Calculated properties

compound; symmetry; case; method; remark; result; measured
tetragonal Rh₅Pd intermetallic; P4/mmm, #123; -; PET-MAD-S 1.6 (machine-learned potential); -; mean atomic volume 14 A^3/atom; -
tetragonal Pd₂AuZn₃ intermetallic; P4/mmm, #123; point defect Pd_Au×, 24-atom supercell, referenced to the pure elements; r2SCAN-L; doubtful: it includes the strain energy of another functional's geometry; formation enthalpy -0.8 eV; -
monoclinic cesium gallium selenide CsGaSe₂; C2/c, #15; -; LDA; doubtful: it includes the strain energy of another functional's geometry; formation energy per atom -1.0 eV atom⁻¹; -
cubic PdNi₄In intermetallic; F4̄3m, #216; point defect Cu_Ni, 25% Cu substitution; HSE; -; near-Fermi-level density of states (DOS, window half-width ≈ 0.4 eV) 0.486 states/eV per atom; -
BGO (Bi₄Ge₃O₁₂); -; point defect Pd_Ge, on 1 of 6 sublattice sites; r2SCAN+D3(BJ)-ATM; -; substitutional energy 6.8 eV; -
tetragonal Cs₂MnF₂Cl₄; I4/mmm, #139; point defect V_F×, 36-atom supercell, referenced to the pure elements; GGA-PBEsol; -; formation enthalpy 3.0 eV; -
orthorhombic BaCd₂ intermetallic; Imma, #74; (110) slab, 8.8 Å thick; HSE12; doubtful: it includes the strain energy of another functional's geometry; surface energy 0.6 J/m²; -
Y2ScAlN4; C2/m; Zr substituting for Y, 1 in 8; HSE; -; "calculated largest gap near EF 1.218 eV; calculated energy separation between the highest filled and lowest empty states 0.000 eV"; -
rhombohedral PdNiCu₂ intermetallic; R3̄m, #166; (112̄0) slab, 3.9 Å thick; r²SCAN; -; magnetization M 0.2 Bohr magnetons per atom; -
hexagonal zirconium palladium antimonide ZrPd₂Sb; P6₃/mmc, #194; point defect Ge_Sb, on 1 of 8 sublattice sites; HSE; -; near-Fermi-level density of states (DOS, window half-width ≈ 0.4 eV) 0.415 states/eV per atom; -
tetragonal cadmium mercury zinc sulfide CdHg₂ZnS₄; I4̄2m, #121; -; r2SCAN+SOC; -; harmonic mean of the directional hole effective masses 0.229 m₀; -
fluorite-type PtSn₂; Fm3̄m, #225; point defect Al_Sn, on 1 of 16 sublattice sites; HSE; -; substitutional energy -0.7 eV; -
orthorhombic barium manganese sulfide Ba₂MnS₃; Pnma, #62; point defect Al_Mn, 25% Al substitution; PBEsol+SOC; "not the ground state; doubtful: the moment doesn't fit the electron count, so bands are partly filled on this k-mesh"; "total spin moment ms of the cell 14.38 μ_B; maximum atom-resolved spin moment 4.089 μ_B; maximum absolute site-resolved orbital moment m_orb 0.016 μ_B"; -
BaP10; Cmc21; -; r²SCAN; -; "lattice constant a 6.485 Å; unit-cell parameter b 12.86 Å; lattice parameter c 12.12 Å"; -
L10 NiFe; -; -; r²SCAN; -; "near-Fermi-level density of states (DOS, window half-width ≈ 0.4 eV) 0.613 states/eV per atom; spin polarization near the Fermi level -58.10 %; maximum atom-resolved spin moment 2.956 μ_B"; NiFe (alloy, Fm-3m): ordered moment 2.6 μB (for Fe, neutron diffuse scattering)
tetragonal titanium tantalum nitride Ti₄TaN₄; I4/m, #87; point defect W_Ti, on 1 of 16 sublattice sites; SevenNet-0 (machine-learned potential); -; substitutional energy 3.0 eV; -
Mg2BiVO6; Cmcm; S substituting for O (4-fold site), 1 in 24; r2SCAN+D3(BJ); -; substitutional energy 3.3 eV; -
trigonal GaGeO₃; P3̄1m, #162; -; HSE06+BSE; -; refractive index at 589 nm including excitonic effects 2.001; -
monoclinic Sn₆GeSi₅; Pm, #6; point defect Sb_Si (site 3 of 5), on 1 of 10 sublattice sites; optB88-vdW; doubtful: it includes the strain energy of another functional's geometry; substitutional energy 0.2 eV; -
V2Sn3Te10; C2/m; -; MVS; -; "near-Fermi-level density of states (DOS, window half-width ≈ 0.4 eV) 0.544 states/eV per atom; spin polarization near the Fermi level 29.08 %; maximum atom-resolved spin moment 1.540 μ_B"; -
palladium bismuth selenide Pd₅BiSe₂; -; point defect Sb_Bi in a sheet, on 1 of 4 sublattice sites; BEEF-vdW; -; near-Fermi-level density of states (DOS, window half-width ≈ 0.4 eV) 0.563 states/eV per atom; -
tetragonal CaPtIn₅ intermetallic; P4/mmm, #123; point defect Zn_Pt, on 1 of 4 sublattice sites; HSE; -; near-Fermi-level density of states (DOS, window half-width ≈ 0.4 eV) 0.339 states/eV per atom; -
Li2IrSi3; P63/mmc; neutral N interstitial, 36-atom cell; GGA-PBEsol; -; near-Fermi-level density of states (DOS, window half-width ≈ 0.4 eV) 0.272 states/eV per atom; -
tetragonal VRh₈ intermetallic; I4/mmm, #139; (100) slab, 8.0 Å thick; MS1; doubtful: it includes the strain energy of another functional's geometry; surface energy 2.7 J/m²; -